DFT results

ZrS2, sheet by PBE → lowest optical-branch frequency at the BZ center (negative for an imaginary mode) 146.0 1/cm
GeBiSb3Te7 [P3m1, no. 156] by HSE06 (remark: doubtful: the step to a band edge, which was taken from another method's bands, may not hold here) → computed bandgap 0.47 eV
Ni3GeSi2 [Pm, no. 6], uniaxial strain ε = -2% along [001] by LDA → computed bandgap 0.00 eV
W2S3Se, atomically thin sheet, uniaxially strained by +3% along a shortest lattice vector by LDA → E_strained − E_unstrained 10.54 meV atom⁻¹, uniaxial stress (tension positive) 3.902 N/m
Zn4SSeTe2 [P-42m, no. 111] by r2SCAN → E_form -0.69 eV per atom
Ba2ZrRuO6 [Fm-3m, no. 225], cell parameters taken from Ba2TiRuO6 by SevenNet-l3i5 (machine-learned potential) → Hill shear modulus 93.36 GPa, modulus of elasticity (Hill average) 244.5 GPa, c11 395.2 GPa, c12 123.7 GPa, c44 72.36 GPa, isotropic Poisson ratio (VRH) 0.310
Sn4ZnSe5 [I4/mmm, no. 139] by PET-OMAD-S (machine-learned potential) → E_form -0.41 eV per atom
Cu6S4SeTe [P3m1] by PET-MAD-S 1.6 (machine-learned potential) (remark: without LO-TO splitting) → highest-frequency Γ mode without LO–TO splitting 344 1/cm
MoReTe4 [P-6m2, no. 187] by PBE+D3(BJ) → a-axis length 3.538 Å, c 13.41 Å, theoretical density 9.057 g cm⁻³, average distance from each atom to its closest neighbor 2.706 Å
VO2 [Pmc21, no. 26] by PBE (remark: not the ground state; doubtful: the cell's symmetry or starting geometry may have kept it from a lower structure) → cell volume per atom 11.0 Å³ per atom; vs observed: VO2 (P21/c): volume 9.84 Å³/atom (diffraction)
SnGeSi2S8 [P3, no. 143] by PBE → electron band mass 0.28 mₑ
CrWN2 [Pmm2, no. 25], +2% strain along the [010] axis, no transverse cell relaxation by r2SCAN → density of states within about 0.2 eV of the Fermi energy 0.663 states/eV per atom, ⟨v_F⟩ 3.198 10⁵ m/s, E_strained − E_unstrained 7.582 meV atom⁻¹, uniaxial stress σ (positive in tension) 13.35 GPa
Li2CaSiO4 [I-42m, no. 121], under an applied pressure of 10 GPa by SCAN → electron band mass 0.53 mₑ
Hf4CN3 [Cmmm, no. 65], +1% (001) biaxial strain, out-of-plane dimension fixed by PBE → average distance from each atom to its closest neighbor 2.290 Å, shortest C–neighbor distance in the first coordination shell 2.280 Å, maximum distance from C to its first-shell neighbors 2.281 Å
CuAuTe2 [R-3m, no. 166] by PBEsol (remark: without LO-TO splitting) → highest-frequency Γ mode without LO–TO splitting 146 1/cm
Ba2SnPbO6 [P4/mmm, no. 123] by PBEsol → cell volume per atom 14.9 Å³ per atom